First-principles data

[r²SCAN] tetragonal Sr2AlBiO6 (strontium aluminum bismuth oxide) (space group P4/mmm, No. 123): mass density = 6.515 g/cm3, average distance from each atom to its closest neighbor = 2.109 Å, lattice parameter a = 4.031 Å, c-axis lattice parameter = 7.956 Å, Bi-site bond length averaged over the 6 nearest neighbours = 2.031 Å
[GGA-PBE] orthorhombic MgCd2STe2 (space group Imm2, No. 44), +2% (100) biaxial strain: maximum first-shell bond length around magnesium = 2.829 Å, out-of-plane strain normal to (100) = -1.630 %
[GGA-PBE] In2GaAlO6 (space group R3), +4.5% biaxial strain in the (10-10) plane: computed energy gap = 1.56 eV
[GGA-PBEsol] orthorhombic ordered PtGe0.25Si0.75 (space group Cmc2_1, No. 36): DOS within ~0.4 eV of EF = 0.254 states/eV per atom
[GGA-PBE] rhombohedral Pb4SnTe5 (lead tin telluride) (space group R-3m, No. 166): computed energy gap = 0.53 eV; vs experiment: Pb0.8Sn0.2Te (alloy, Fm-3m): band gap 0.21 eV (300 K, p-type, electrolyte contact, near-surface region, capacitance-voltage extrapolation)
[DFT-LDA] rock-salt VO (space group Fm-3m): V/N = 8.6 Å^3/atom; vs experiment: volume 8.74 Å³/atom (diffraction)
[MACE-MPA-0 (machine-learned potential)] tetragonal Cs3BrI2 (space group P4/mmm, No. 123): frequency of the lowest Γ-point optical mode (negative values denote imaginary frequencies) = 19.72 cm⁻¹
[r²SCAN] monoclinic ordered Sc0.5Al0.5N (space group Cm, No. 8), -0.5% (010) biaxial strain: computed minimum vertical band gap = 3.786 eV
[GGA-PBE] DyFeAl (space group Amm2): lattice parameter a = 8.701 Å, lattice parameter b = 5.394 Å, c-axis lattice parameter = 9.208 Å
[GGA-PBE] monoclinic Ti2Si2N4SO (space group Cm, No. 8): minimum distance from Ti to its nearest neighbors = 1.869 Å, maximum first-shell bond length around titanium = 2.261 Å
[CHGNet 0.3.0 (machine-learned potential)] monoclinic PtPdNi2Si4 (platinum palladium nickel silicide) (space group Pm, No. 6), +1% (100) biaxial strain: V/N = 13.8 Å^3/atom
[PET-OMat-S (machine-learned potential)] α-aluminum orthoarsenate, +0.8% uniaxial deformation along [0001]: V/N = 14.7 Å^3/atom; vs experiment: unstrained AlAsO4 (P3121): volume 13.63 Å³/atom (293 K, diffraction)